When ScCoNiSn in F-43m, cubic is calculated with DFT (r2SCAN), the largest atomic moment is 1.58 μB, the magnetisation is 0.38 T, the size of the spin polarisation at Fermi level is 52 % and the lead of parallel spins over the best other order is 30.8 meV per magnetic atom.
We ran DFT (r2SCAN) on Ti5S4 in I4/m, tetragonal and found that its theoretical band gap is 0.0 eV.
We ran PBEsol+DMFT at 600 K with a fixed double counting on TiNb2C3 in C2/c (double counting: fixed, bands: pbesol, kelvin: 600) and found that its magnetic ions' share of the states at the poorer edge of the gap by DMFT, taken as 0 if there is no gap or a wide band sets it is 0.00 %.
We ran DFT (r2SCAN) on KIrSe2 in P-3m1, trigonal and found that its shear modulus is 37 GPa and its Young's modulus is 92 GPa.
When B2 YIr is calculated with the RPA on formation and cohesion (on r²SCAN's orbitals), the cohesive energy by the RPA is 6.60 eV per atom and the formation energy by the RPA is -0.837 eV per atom. Experiment gives it a formation enthalpy of -132 kJ/mol (powder, direct synthesis calorimetry at 1473 K).
We ran the Wannier-Mott model (on r²SCAN's masses and permittivity) on CdZn3S4 in P-43m, cubic (remark: by the Wannier-Mott model) and found that its binding energy of the lowest singlet exciton on G0W0's levels is 0.0571 eV.
When Ti2VPt5 in Ibam, orthorhombic is calculated with r²SCAN+DMFT at 600 K with a fixed double counting, the magnetic ions' share of the states at the poorer edge of the gap by DMFT, taken as 0 if there is no gap or a wide band sets it is 0.00 %.
When La3SiO2N3 in Fmm2 is calculated with the Wannier-Mott model (on r²SCAN's masses and permittivity) (remark: by the Wannier-Mott model), the theoretical binding energy of the exciton that the optical gap counts is 0.18 eV.
We ran DFT (r2SCAN) on V2NH in R-3m and found that its volume is 8 Å³ per atom.
When CrV2Te4 in Cm is calculated with r²SCAN+rVV10, the volume is 24 Å³ per atom.
When As2Se3 (arsenic triselenide) in C2/m, monoclinic is calculated with AMSET (on r²SCAN's bands), the mobility of electrons in the cell is 176.3 cm²/(V s) and the mobility of holes in the cell is 31.4 cm²/(V s).
When CaMgGeO4 in Pnma, orthorhombic is calculated with G₀W₀@r²SCAN, the theoretical excess of the least direct gap over the band gap by G0W0, before the exciton is 0.02 eV.
We ran DFT (r2SCAN) on a WFe2(001) slab in I4/mmm, tetragonal and found that its surface energy is 3.0 J/m².
When ZrSnSb in P4/nmm, tetragonal is calculated with DFT (r2SCAN), the density is 7.64 g/cm³, the energy above competing phases is 2 meV/atom, the cohesive energy is 4.35 eV/atom and the states at Fermi level is 0.37 per eV per atom.
When CoAs2O6 in P-31m is calculated with r²SCAN+U, the volume is 10 Å³ per atom.
When Zn2TeS in Cm, monoclinic is calculated with hybrid DFT (HSE06), the theoretical least direct gap is 2.11 eV.
When Mg3Al in Pm-3m is calculated with DFT (r2SCAN), the volume is 21 Å³ per atom.
We ran DFT (r2SCAN) on the (110) surface of Ba2BiTaO6 in C2/m (remark: perhaps lowered by a distortion) and found that its surface energy is 0.7 J/m².
We ran DFT (r2SCAN) on TlPaO3 in Fd-3m, cubic and found that its bulk modulus is 92 GPa.
We ran DFT (r2SCAN) on Bi6NbO12 in R-3, rhombohedral and found that its density is 8.78 g/cm³, its energy above competing phases is 47 meV/atom, its cohesive energy is 4.39 eV/atom and its states at Fermi level is 0.50 per eV per atom.
We ran DFT (r2SCAN) on an YNi5(21-31) slab in P6/mmm, hexagonal and found that its surface energy is 2.1 J/m².
We ran DFT (r2SCAN) on Ba4Fe4O11 in P1 and found that its density is 6.01 g/cm³, its energy above competing phases is 9 meV/atom and its cohesive energy is 5.35 eV/atom.
We ran G₀W₀@r²SCAN (with r²SCAN's spin-orbit coupling added) on SbTeBr in P3m1, trigonal and found that its theoretical least direct gap by G0W0 with spin-orbit coupling is 1.22 eV and its theoretical excess of the least direct gap over the band gap by G0W0 with spin-orbit coupling is 0.02 eV.
We ran DFT (r2SCAN) on Ni5Pd12Zn in Cmmm, orthorhombic and found that its volume is 14 Å³ per atom.